formula & space group & case & theory & result & expt. \\
\hline
KLiO2 & P63/mmc & - & HSE06 hybrid DFT & calculated E$_g$^dir 3.47 eV & - \\
TiTaN3 & Amm2 & - & r2SCAN meta-GGA & calculated E$_g$^dir 1.68 eV & - \\
olivine-type magnesium thioaluminate & - & - & r²SCANh & calculated E$_g$^dir 4.15 eV; calculated density 2.56 g/cm³; ΔE vs. competing phases -32 meV/atom & optical gap = 4.33 eV (at 13 K, by optical absorption, on a single crystal) \\
Cu$_3$NiO$_6$ & C2/m, monoclinic & - & HSE06 hybrid DFT & calculated E$_g$^dir 1.82 eV; calculated density 5.49 g/cm³ & - \\
barium triselenide & P-42$_1$m, tetragonal & - & HSE06 hybrid DFT & calculated E$_g$^dir 1.99 eV & smallest direct gap = 1.7 eV (powder, optical absorption edge) \\
BiGa$_3$O$_6$ & P2$_1$/c, monoclinic & spin polarization neglected & r²SCAN+rVV10 & calculated E$_g$^dir 3.44 eV & - \\
La$_2$PtO$_5$ & C2/c, monoclinic & - & r2SCAN meta-GGA & calculated E$_g$^dir 1.56 eV & - \\
Mg$_3$MnRu$_3$Sb$_3$O$_{20}$ & Cmm2, orthorhombic & - & HSE06 hybrid DFT & calculated E$_g$^dir 0.94 eV & - \\
Sr2BiAlO5 & P21 & - & r2SCAN meta-GGA & calculated E$_g$^dir 3.76 eV & - \\
CsPaTe$_3$ & Pm-3m, cubic & - & HSEsol & calculated E$_g$^dir 0.94 eV; calculated E$_{gap}$ with SO coupling 0.44 eV; calculated density 6.18 g/cm³; ΔE vs. competing phases 56 meV/atom & - \\
Mn5Fe2S8 & Cm & - & HSE06 hybrid DFT & calculated E$_g$^dir 2.00 eV & - \\
CaLaYPo4 & Cm & - & HSE06 hybrid DFT & calculated E$_g$^dir 1.70 eV & - \\
BiTiRuO$_6$ & P312, trigonal & - & HSE06 hybrid DFT & calculated E$_g$^dir 1.67 eV; calculated E$_{gap}$ with SO coupling 1.35 eV & - \\
GdAsO$_3$ & P6$_3$/mmc, hexagonal & - & HSE06 hybrid DFT & calculated E$_g$^dir 2.27 eV; calculated density 6.57 g/cm³; ΔE vs. competing phases 411 meV/atom & - \\
AlBN$_2$ & P2$_1$, monoclinic & - & r2SCAN meta-GGA & calculated E$_g$^dir 2.61 eV & - \\
Ge2SeS & P21/m & - & HSE06 hybrid DFT & calculated E$_g$^dir 1.36 eV; calculated E$_{gap}$ with SO coupling 0.85 eV & Ge2SeS (alloy, Pnma): smallest direct gap = 1.38 eV (polarised absorption and photoreflectance), band gap = 1.38 eV (polarised absorption and photoreflectance) \\
Ga$_2$IrO$_6$ & P4$_2$/mnm, tetragonal & - & HSE06 hybrid DFT & calculated E$_g$^dir 1.28 eV & - \\
Fe$_2$VO$_4$F & I4$_1$/amd, tetragonal & - & r²SCAN+U & calculated E$_g$^dir 1.56 eV & - \\
As2Se3 & C2/m & - & HSE06 hybrid DFT & calculated E$_g$^dir 1.14 eV & As2Se3 (phase not stated): smallest direct gap = 2.2 eV (single crystal, optical absorption and photoconduction) \\
MgB10H8 & C2/c & - & HSE06 hybrid DFT & calculated E$_g$^dir 5.02 eV & - \\
Rb$_2$SrBeH$_6$ & Cmc2$_1$, orthorhombic & - & r2SCAN meta-GGA & calculated E$_g$^dir 3.96 eV & - \\
Sr2Y2Se5 & P21/m & - & r2SCAN meta-GGA & calculated E$_g$^dir 1.67 eV & - \\
BiGaO$_3$ & Pmc2$_1$, orthorhombic & - & r2SCAN meta-GGA & calculated E$_g$^dir 2.80 eV & - \\
Ra$_2$Sn & Pnma, orthorhombic & - & HSE06 hybrid DFT & calculated E$_g$^dir 0.24 eV & - \\